Calculated properties

Janus SnSSe (P3m1)
functional: PBE+D3(BJ)
Voigt–Reuss–Hill shear modulus: 21.26 GPa
Young's modulus (Voigt–Reuss–Hill average): 53.08 GPa
single-crystal elastic constant C11: 113.6 GPa
single-crystal elastic constant C12: 31.12 GPa
single-crystal elastic constant C13: 15.60 GPa

Li2TaNbO6 (R3)
functional: revPBE
computed bandgap: 3.52 eV

nickel (Ni) (P63/mmc)
functional: PBEsol
Fermi-level density of states: 1.740 states/eV per atom
⟨v_F⟩: 2.174 10⁵ m/s
electron spin polarization in an energy window around E_F: -79.63 %
highest spin magnetic moment among all atomic sites: 0.643 Bohr magnetons
experiment: Ni (fcc, Fm-3m): ordered moment = 0.6 μB (for Ni, 0 K, neutron diffraction)

HfOS (P213)
functional: SCAN
computed bandgap: 3.26 eV

Ca2HfZrO6 (P4/mmm)
functional: r2SCAN
remark: doubtful
direction-averaged hole mass m_h (harmonic mean): 1.317 m_0

NaScNi4Si2 (P-6m2), on the lattice of NaLaNi4Si2
functional: PBEsol
average nearest-neighbor distance: 2.477 Å
average distance from the Sc site to its 14 nearest neighbors: 2.921 Å

Sr2La2V4O11 (P1)
functional: r2SCAN
highest spin magnetic moment among all atomic sites: 1.760 Bohr magnetons

CuCr4FeS8 (F-43m)
functional: PBEsol
V/N: 16.3 A^3/atom
experiment: volume = 17.36 Å³/atom (diffraction)

Al2Ga2P3As (Pm), P = 2 GPa
functional: GLLB-SC
computed direct band gap: 2.261 eV

PbZrO3 (Amm2), -1.5% biaxial strain in the (100) plane
functional: PBE
elastic strain energy: 5.322 meV atom⁻¹
mean in-plane stress σ_∥ (positive = tensile): -3.907 GPa

hexagonal close-packed titanium
functional: PET-MAD-S 1.6 (machine-learned potential)
remark: without LO-TO splitting
highest-frequency Γ mode without LO–TO splitting: 193 1/cm

Sn2Si3 (Imm2)
functional: LDA
enthalpy of formation: 0.14 eV atom⁻¹

VAg3 (Pm-3m), +0.5% strain applied along the [111] axis
functional: PBEsol
total magnetic moment per atom: 0.88 Bohr magnetons per atom

niobium phosphide (NbP) (I41md), under biaxial strain of -3% in the (110) plane
functional: PBE
ε_⊥ (normal to the (110) plane): 1.362 %

Ge5Si3 (P3m1), under biaxial strain of +1% in the (0001) plane
functional: Tersoff (force field)
lowest q = 0 optical phonon frequency ν_opt (minus sign if imaginary): 77.97 1/cm

PbBiFeTiO6 (Imm2), under biaxial strain of -1.5% in the (100) plane
functional: PBEsol
electron effective mass m*: 1.48 m_0

monoclinic zirconium dioxide, under biaxial strain of -3% in the (001) plane
functional: PET-MAD-S 1.6+D3(BJ) (machine-learned potential)
V/N: 11.4 A^3/atom
experiment: unstrained ZrO2 (P21/c): volume = 11.70 Å³/atom (diffraction)

wurtzite ZnSe (P63mc), +1.5% biaxial strain in the (0001) plane, other dimensions held
functional: PBE+D3(BJ)
elastic strain energy: 4.552 meV atom⁻¹
mean in-plane stress σ_∥ (positive = tensile): 2.111 GPa

Co2ZnSn (P4/mmm), ferromagnetic
functional: MS2
total magnetic moment per atom: 0.33 Bohr magnetons per atom

B3N2P (Cm), +2.4% strain along [010], no Poisson relaxation
functional: PBEsol
computed bandgap: 1.24 eV

Ru9Pt (P-6m2), -1% biaxial strain in the (10-10) plane
functional: r2SCAN
density of states within about 0.2 eV of the Fermi energy: 0.830 states/eV per atom
mean in-plane stress σ_∥ (positive = tensile): -6.819 GPa

Hf2Ti2NbN5 (Cm), -1% strain applied along the [001] axis
functional: PBE
density of states within about 0.2 eV of the Fermi energy: 0.309 states/eV per atom

PtNi3SiGe3 (Pm), -1.6% strain applied along the [001] axis
functional: PBE
computed bandgap: 0.00 eV

rock salt lithium chloride (Fm-3m), +2% strain applied along the [111] axis
functional: PBEsol
computed direct band gap: 6.048 eV
experiment: unstrained LiCl (rock salt, Fm-3m): band gap = 9.4 eV (mostly low-temperature values)

orthorhombic tungsten diphosphide, under biaxial strain of -1.2% in the (001) plane
functional: PBE
density of states within about 0.2 eV of the Fermi energy: 0.174 states/eV per atom
elastic strain energy: 5.488 meV atom⁻¹
mean in-plane stress σ_∥ (positive = tensile): -4.927 GPa

AlBN2 (P3m1)
functional: r2SCAN
remark: doubtful: it includes the strain energy of another functional's geometry
enthalpy of formation: -0.55 eV atom⁻¹

MnO2 (P42nm), +1.5% biaxial strain in the (001) plane
functional: PET-OMat-S (machine-learned potential)
V/N: 10.0 A^3/atom
experiment: unstrained MnO2 (P42/mnm): volume = 9.21 Å³/atom (diffraction)

TiTaVSi6 (P2)
functional: r2SCAN
length of lattice vector a: 4.662 Å
b lattice parameter: 6.479 Å
unit-cell parameter c: 4.687 Å
density: 6.050 g/cc
average nearest-neighbor distance: 2.515 Å
lattice angle β of the conventional cell: 119.7 degrees

CoPtSi2 (Pmc21), +0.75% biaxial strain in the (001) plane
functional: PBEsol
density of states within about 0.2 eV of the Fermi energy: 0.211 states/eV per atom
elastic strain energy: 1.269 meV atom⁻¹
mean in-plane stress σ_∥ (positive = tensile): 2.357 GPa

In2AlAs3 (I-4m2)
functional: MACE-MPA-0 (machine-learned potential)
Voigt–Reuss–Hill shear modulus: 23.97 GPa
Young's modulus (Voigt–Reuss–Hill average): 63.28 GPa
single-crystal elastic constant C11: 101.0 GPa
single-crystal elastic constant C12: 26.55 GPa
single-crystal elastic constant C13: 50.31 GPa
single-crystal elastic constant C33: 72.02 GPa

Sn3V2O8, atomically thin sheet, +1.2% in-plane biaxial strain
functional: HSEsol
computed bandgap: 3.15 eV

kotoite (Mg3B2O6), under biaxial strain of -0.75% in the (010) plane
functional: PBEsol
length of lattice vector a: 4.469 Å
b lattice parameter: 5.402 Å
unit-cell parameter c: 8.362 Å
density: 3.134 g/cc
average nearest-neighbor distance: 1.568 Å
distance from magnesium to the closest atom in its first coordination shell: 2.033 Å
experiment: Mg3B2O6 (Pnnm): a = 4.497, b = 5.398, c = 8.416 Å (diffraction, on the paper's own axes); unstrained Mg3B2O6 (kotoite, Pnnm): density = 3.04 g/cm³